## ruthenium tetracarbonyl (RuC₄O₄) (Ibam)
rVV10 results
calculated largest eigenvalue gap in the neighborhood of the Fermi level: 2.086 eV
calculated ε(lowest unoccupied) − ε(highest occupied): 2.086 eV

## LuBiO₄ (lutetium bismuth oxide) (C2/c), S atom occupying an O lattice site (3-fold site), on 1 of 16 sublattice sites
HSE06 results
calculated largest eigenvalue gap in the neighborhood of the Fermi level: 2.735 eV
calculated ε(lowest unoccupied) − ε(highest occupied): 1.663 eV

## KAgCl3 (C2/c), neutral Ag interstitial, 30-atom cell
HSE06 results
calculated largest eigenvalue gap in the neighborhood of the Fermi level: 2.882 eV
calculated ε(lowest unoccupied) − ε(highest occupied): 0.000 eV
largest local magnetic moment (spin contribution): 0.314 μ_B

## Be₃ZnS₂Se₂ (Cmm2), neutral interstitial Zn, 32-site supercell
HSE06 results
calculated largest eigenvalue gap in the neighborhood of the Fermi level: 1.944 eV
calculated ε(lowest unoccupied) − ε(highest occupied): 1.944 eV

## Ga7N2P2As3 (P1), C substituting for N (site 2 of 2), 1 in 4
HSE06 results
calculated largest eigenvalue gap in the neighborhood of the Fermi level: 0.771 eV
calculated ε(lowest unoccupied) − ε(highest occupied): 0.000 eV

## beta-B₃Si, Be atom occupying a B lattice site (site 1 of 4), on 1 of 48 sublattice sites
HSE06 results
remark: doubtful: the cell isn't fully relaxed
calculated largest eigenvalue gap in the neighborhood of the Fermi level: 1.066 eV
calculated ε(lowest unoccupied) − ε(highest occupied): 0.443 eV
M_tot per cell: 1 μ_B
largest local magnetic moment (spin contribution): 0.099 μ_B
experimental value: undoped B3Si (Imma): band gap = 2.0 eV (diffuse reflectance)

## Cd₃O₂S (Cc), Zn atom occupying a Cd lattice site (next to 3 O), on 1 of 18 sublattice sites
HSE06 results
calculated largest eigenvalue gap in the neighborhood of the Fermi level: 1.181 eV
calculated ε(lowest unoccupied) − ε(highest occupied): 1.181 eV

## W₃Mo₂S₅Se₅ (Cm)
GFN1-xTB (tight binding) results
remark: doubtful: it relaxed to a cell whose proportions differ from the given one's by over 8%
calculated largest eigenvalue gap in the neighborhood of the Fermi level: 1.361 eV
calculated ε(lowest unoccupied) − ε(highest occupied): 1.361 eV

## B-tantalum pentoxide (C2/c), Mo atom occupying a Ta lattice site, dopant: Mo, 25%
mBJ results
calculated largest eigenvalue gap in the neighborhood of the Fermi level: 1.723 eV
calculated ε(lowest unoccupied) − ε(highest occupied): 1.359 eV
experimental value: undoped Ta2O5 (phase not stated): band gap = 4.2 eV (300 K)

## InGa₃Al₃P₇ (indium gallium aluminum phosphide) (R3m), neutral Ga monovacancy (site 2 of 3), 42-site supercell
PBEsol results
remark: doubtful: it relaxed to a cell whose proportions differ from the given one's by over 8%
calculated largest eigenvalue gap in the neighborhood of the Fermi level: 0.794 eV
calculated ε(lowest unoccupied) − ε(highest occupied): 0.000 eV

## KNaPb2Br6 (R3), neutral Br-on-Pb antisite (site 2 of 2), 30-atom cell
r2SCAN results
calculated largest eigenvalue gap in the neighborhood of the Fermi level: 1.806 eV
calculated ε(lowest unoccupied) − ε(highest occupied): 0.000 eV

## Sc₁₃Ag₁₃S₂O₂₄ (R-3), intermediate pair
HSE06 results
calculated largest eigenvalue gap in the neighborhood of the Fermi level: 3.123 eV
calculated ε(lowest unoccupied) − ε(highest occupied): 3.123 eV
defect pairing energy (negative when pairing is favourable): 1.816 eV

## LiInSi2O6 (C2/c), Sb substituting for Si, 1 in 8
DD-RSH-CAM results
remark: doubtful
calculated largest eigenvalue gap in the neighborhood of the Fermi level: 3.796 eV

## Y₂H₂ClI₃ (P3m1), Br atom occupying a Cl lattice site, on 1 of 4 sublattice sites
r2SCAN+D3(BJ)-ATM results
calculated largest eigenvalue gap in the neighborhood of the Fermi level: 3.421 eV
calculated ε(lowest unoccupied) − ε(highest occupied): 3.421 eV

## potassium hexahydridosilicate (K₂SiH₆) (Fm-3m)
B1WC results
calculated largest eigenvalue gap in the neighborhood of the Fermi level: 2.976 eV
calculated ε(lowest unoccupied) − ε(highest occupied): 2.976 eV

## KYSiS₄ (P2₁)
HSE06 results
calculated largest eigenvalue gap in the neighborhood of the Fermi level: 3.889 eV
calculated ε(lowest unoccupied) − ε(highest occupied): 3.889 eV

## Ba₂LaNbO₆ (barium lanthanum niobium oxide) (C2/m), Ca atom occupying a Ba lattice site, on 1 of 6 sublattice sites
DSH results
calculated largest eigenvalue gap in the neighborhood of the Fermi level: 5.829 eV
calculated ε(lowest unoccupied) − ε(highest occupied): 5.829 eV

## palmierite-type strontium orthovanadate, Br atom occupying an O lattice site (2-fold site), on 1 of 16 sublattice sites
PBEsol results
remark: doubtful: the cell's symmetry or starting geometry may have kept it from a lower structure
calculated largest eigenvalue gap in the neighborhood of the Fermi level: 3.236 eV
calculated ε(lowest unoccupied) − ε(highest occupied): 0.000 eV
experimental value: undoped Sr3V2O8 (rhombohedral, R-3m): optical gap = 3.85 eV (fundamental absorption boundary, optical absorption)

## Cr₃Mn₃O₈ (chromium manganese oxide) (C2/m), Ta atom occupying a Cr lattice site (site 1 of 2), on 1 of 6 sublattice sites
HSE06 results
remark: not the ground state
calculated largest eigenvalue gap in the neighborhood of the Fermi level: 1.802 eV
calculated ε(lowest unoccupied) − ε(highest occupied): 1.802 eV
M_tot per cell: 45 μ_B
largest local magnetic moment (spin contribution): 4.359 μ_B

## Cd₂P₃I (C2/c), Te atom occupying an I lattice site, on 1 of 6 sublattice sites
HSE06 results
calculated largest eigenvalue gap in the neighborhood of the Fermi level: 1.620 eV
calculated ε(lowest unoccupied) − ε(highest occupied): 0.000 eV
experimental value: undoped Cd2P3I (C2/c): band gap = 1.74 eV (powder)

## Ba₂AuN (barium gold nitride) (R-3m), As atom occupying a N lattice site, on 1 of 13 sublattice sites
PBEsol+D3(BJ) results
calculated largest eigenvalue gap in the neighborhood of the Fermi level: 0.614 eV
calculated ε(lowest unoccupied) − ε(highest occupied): 0.614 eV

## YAG (YAG) (Ia-3d), Zr atom occupying an Y lattice site, on 1 of 12 sublattice sites
HSE06+SOC results
calculated largest eigenvalue gap in the neighborhood of the Fermi level: 4.513 eV
calculated ε(lowest unoccupied) − ε(highest occupied): 1.704 eV
M_tot per cell: 1 μ_B
largest local magnetic moment (spin contribution): 0.614 μ_B
magnitude of the largest atomic orbital magnetic moment: 0.014 μ_B
experimental value: undoped Y3Al5O12 (Ia-3d): optical gap = 6.9 eV (295 K, host exciton peak)

## LiFeSiO₄ (Pc), Ni atom occupying a Li lattice site, on 1 of 4 sublattice sites
RS-DDH results
calculated largest eigenvalue gap in the neighborhood of the Fermi level: 2.814 eV
calculated ε(lowest unoccupied) − ε(highest occupied): 2.814 eV
M_tot per cell: 21 μ_B
largest local magnetic moment (spin contribution): 4.028 μ_B

## La₂FeAlO₆ (lanthanum iron aluminum oxide) (C2/m)
r2SCAN results
remark: not the ground state
calculated largest eigenvalue gap in the neighborhood of the Fermi level: 1.586 eV
calculated ε(lowest unoccupied) − ε(highest occupied): 1.586 eV